[SCAN] S₃Sb₂, nanosheet, lattice parameters set to Sb₂Se₃ values: theoretical band gap = 1.1 eV
[PBE] monoclinic Al₂B₃GaN₆ in Cm, [100] axis strained uniaxially by -3%: theoretical band gap = 4.0 eV
[GW (G0W0 from LDA)] cubic BaTiO₃ (barium titanium oxide) in Pm-3m, lattice parameters set to SrTiO₃ values: theoretical band gap = 3.3 eV [experimental value: unstrained BaTiO3 (Pm-3m): band gap = 3.41 eV (thermal gap from high-temperature equilibrium conductivity (above 600 C), conductivity minimum vs PO2)]
[PBE] fluorite HfO₂: theoretical band gap = 3.8 eV [experimental value: HfO2 (phase not stated): band gap = 5.6 eV]
[RPBE] lonsdaleite (C) in P63/mmc, -4.5% biaxial strain in the (10-10) plane, other dimensions held: theoretical band gap = 2.9 eV [experimental value: unstrained C (diamond, Fd-3m): band gap = 5.45 eV]
[PBEsol] RbLuAsI in R3m, at 4 GPa: theoretical band gap = 1.6 eV
[r²SCAN] cubic intermetallic Ni₂MnGa in Fm-3m: theoretical band gap = 0.0 eV [experimental value: Ni2MnGa (phase not stated): band gap = 0 eV (metallic, no gap)]
[LAK] tetragonal ScNbO₄ (scandium niobium oxide) in P-4m2: theoretical band gap = 2.4 eV [experimental value: ScNbO4 (monoclinic wolframite-type, P2/c): band gap = 4.8 eV (powder, UV-vis diffuse reflectance)]
[GW (G0W0 from PBE)] trigonal YInGa₂O₆ (yttrium indium gallium oxide) in P-3m1: theoretical band gap = 3.4 eV
[LDA] YScGaN3 in P3m1: theoretical band gap = 0.7 eV
[GW (G0W0 from PBE)] rhombohedral LaAlH₆ (lanthanum aluminum hydride) in R-3m, +0.5% equibiaxial strain in (0001): theoretical band gap = 3.7 eV
[PBE] spinel MgO₄V₂ (remark: not the ground state): theoretical band gap = 0.0 eV
[rev-vdW-DF2] monoclinic PbCdS₂ (lead cadmium sulfide) in Cm, lattice parameters set to PbCdSe₂ values: theoretical band gap = 1.0 eV
[PBEsol] SeTeW, nanosheet: theoretical band gap = 1.4 eV
[HSE06@PBE] orthorhombic SrCaZr₂O₆ (strontium calcium zirconium oxide) in Pmm2: theoretical band gap = 5.3 eV
[PBEsol0] wurtzite AlN in P63mc, -4.5% biaxial strain in the (11-20) plane: theoretical band gap = 6.3 eV [experimental value: unstrained AlN (2H, P63mc): band gap = 6.2 eV (300 K)]
[r²SCAN] tetragonal ScSn₂VO₆ (scandium tin vanadium oxide) in P4/mmm, lattice parameters set to ScPb₂VO₆ values: theoretical band gap = 0.0 eV
[PBEsol+SOC] Li2O in Pn-3m: theoretical band gap = 2.7 eV [experimental value: Li2O (Fm-3m): band gap = 8.0 eV (single crystal)]
[PBE] tetragonal Sr₂TiSnO₆ (strontium titanium tin oxide) in I4/m, [001] axis strained uniaxially by +2%: theoretical band gap = 2.8 eV
[GFN1-xTB (tight binding)] 3R-MoS₂ in R3m, +2% strain along [0001], no Poisson relaxation (remark: doubtful: it relaxed to a cell whose proportions differ from the given one's by over 8%): theoretical band gap = 1.1 eV
[LDA] monoclinic Cd₄S₃Se in Pm: theoretical band gap = 0.6 eV
[HSE06@PBE] Hf2SnSiO8 in I-4m2: theoretical band gap = 5.3 eV
[PBE] monoclinic RbYCdN₂ (rubidium yttrium cadmium nitride) in Pm (remark: doubtful: so small a gap may close between the k-points): theoretical band gap = 0.1 eV
[rSCAN] monoclinic In₄GaAlAs₆ (indium gallium aluminum arsenide) in Cm, pressurized to 2 GPa: theoretical band gap = 0.6 eV
[r²SCAN] tetragonal SSeZn₂ in P-4m2: theoretical band gap = 2.2 eV
[LDA] TaTi2SnSe8 in P2/m: theoretical band gap = 0.0 eV
[PBE+SOC] ceria (CeO2) in Fm-3m, +1% biaxial strain in the (111) plane: theoretical band gap = 1.8 eV [experimental value: unstrained CeO2 (fluorite, Fm-3m): band gap = 3.2 eV (single crystal, UV-visible absorption)]
[PBEsol] hexagonal Ti₄CrAlN₂ (titanium chromium aluminum nitride) in P-6m2, +1% strain along [0001], no Poisson relaxation: theoretical band gap = 0.0 eV
[PBE0@PBE] monoclinic GeS₆SiSn in Cc, pressurized to 1 GPa: theoretical band gap = 3.4 eV
[GFN1-xTB (tight binding)] Ge3Si in R-3m, +1% biaxial strain in the (0001) plane: theoretical band gap = 0.0 eV
[TPSS] trigonal CoNi₂Si₆ (cobalt nickel silicide) in P-3m1, -0.75% equibiaxial strain in (0001): theoretical band gap = 0.0 eV
[PBEsol] trigonal Cd₂S₇SeZn₆ in P3m1, +1.6% equibiaxial strain in (0001): theoretical band gap = 1.3 eV